compound & symmetry & case & theory & remark & result & lab value \\
\hline
wurtzite CdTe & P6$_3$mc & - & GGA-PBE & - & average volume per atom 36.3 Å³ per atom & CdTe (F-43m): volume = 34.01 Å³/atom (diffraction) \\
gallium phosphide GaP & R$\bar{3}$m & neutral oxygen interstitial defect, 28-atom cell, Ga-rich & GGA-PBE & doubtful: it includes the strain energy of another functional's geometry & energy of formation -0.71 eV & - \\
Ruddlesden-Popper Ba$_2$SnO$_4$ & - & (0 0 1) facet, 19.9 Å film & HSE06@PBE & - & computed VBM–CBM gap 3.99 eV & - \\
ZrSn$_3$Si$_4$S$_2$O$_{14}$ & Pm & - & GGA-PBE & - & formation energy -2.01 eV per atom & - \\
Ge$_2$As$_2$Te$_5$ & P$\bar{3}$m1 & aluminum at the germanium position, 1 in 8 & rev-vdW-DF2 & doubtful & c lattice constant 16.62 Å & - \\
lead calcium ruthenium oxide PbCaRu$_2$O$_6$ & I$\bar{4}$2m & - & GGA-PBE & - & magnetic moment per atom 0.34 μB per atom & - \\
indium aluminum oxide InAl$_3$O$_6$ & R3 & gallium at the aluminum position (site 1 of 3), 1 in 12 & HSEsol & - & computed maximum gap around the Fermi energy 4.977 eV; computed E$_{LUMO}$ − E$_{HOMO}$ 4.977 eV & - \\
lithium cobalt fluoride LiCoF$_4$ & P2$_1$/c & (0 1 0) facet, 9.6 Å film & GGA-PBE & not the ground state & IP 7.95 eV & - \\
GeSi$_2$N$_4$ & P2$_1$/m & (0 1 0) facet, 7.4 Å film & LAK & doubtful: it includes the strain energy of another functional's geometry & surface energy 2.69 J/m2 & - \\
SnGe$_3$F$_8$ & C2 & - & GGA-PBE & - & directionally averaged hole effective mass (harmonic mean) 1.573 m₀; Hill shear modulus 5.59 GPa; polycrystalline Young's modulus (Hill) 13.35 GPa; maximum phonon frequency at Γ (simulation cell) 513.1 cm^-1; energy relative to the composition-weighted average of SnF$_2$ and GeF$_2$ in their P41212 forms -3.988 meV atom⁻¹; Poisson's ratio (Voigt–Reuss–Hill average) 0.194 & - \\
Fe3PtNi2 & Cmmm & (100) surface, 3.7 Å film & GGA-PBE & - & magnetic moment per atom 1.78 μB per atom & - \\
Lu$_2$Si$_3$N$_4$O$_3$ & P$\bar{4}$2$_1$m & (1 0 0) facet, 3.8 Å film & GGA-PBE & - & IP 5.26 eV & - \\
sodium tin nitride NaSnN & P6$_3$mc & (11$\bar{2}$0) facet, 8.3 Å film & HSE06@PBE & - & IP 3.94 eV & - \\
lanthanum yttrium niobium oxide LaYNb$_2$O$_8$ & C2 & - & GGA-PBE & - & lattice parameter along the a axis 7.322 Å; b lattice parameter 11.38 Å; c lattice constant 5.218 Å & - \\
WHf3Se8 & Pmm2 & Bi substituting for Se (site 4 of 4), 1 in 16 & rVV10 & - & D(E) averaged from about 0.4 eV below to about 0.4 eV above E$_F$ 0.537 states/eV per atom & - \\
barium gallium nitride Ba$_3$GaN$_3$ & - & (0001) thin film, about 8 Å thick (on the ordered crystal's own axes), with In for the outermost Ga & PW91 & - & computed smallest direct gap 0.846 eV & - \\
cubic K$_2$SiF$_6$ & - & neutral fluorine vacancy defect, 36-atom cell & PBE0 & - & computed maximum gap around the Fermi energy 5.761 eV; computed E$_{LUMO}$ − E$_{HOMO}$ 3.620 eV; total magnetic moment per cell 1 μ_B; maximum local spin moment 0.092 μ_B & undoped K2SiF6 (Fm-3m): optical gap = 9.6 eV (powder, 7.3 K, exciton peak in synchrotron VUV luminescence excitation spectrum) \\
nickel tin arsenide NiSnAs$_2$ & R3m & (11$\bar{2}$0) facet, 8.0 Å film & GGA-PBE & - & D(E) averaged from about 0.2 eV below to about 0.2 eV above E$_F$ 0.556 states/eV per atom & - \\
CaGa2 & P63/mmc & neutral Ca vacancy, 24-atom cell, Ga-rich & PET-OMat-S (machine-learned potential) & - & energy of formation 0.41 eV & - \\
tetragonal AgGaS$_2$ & - & (1 1 0) facet, 4.0 Å film & AM05 & - & IP 6.12 eV & - \\
cerium nickel arsenide CeNiAs & P6$_3$/mmc & neutral cerium vacancy defect, 24-atom cell, from the pure elements & MACE-MPA-0 (machine-learned potential) & - & energy of formation 3.37 eV & - \\
double perovskite LiBa$_2$ReO$_6$ & - & - & GGA-PBEsol & - & computed VBM–CBM gap 1.94 eV & - \\
BP & - & oxygen at the phosphorus position in a sheet, 1 in 16 & r²SCAN & - & E$_{vac}$ − E$_{CBM}$ 4.05 eV & - \\
tungsten molybdenum nitride W$_2$MoN$_3$ & P$\bar{6}$m2 & titanium at the tungsten position, 1 in 8 & r²SCAN & - & energy of substitution -4.50 eV & - \\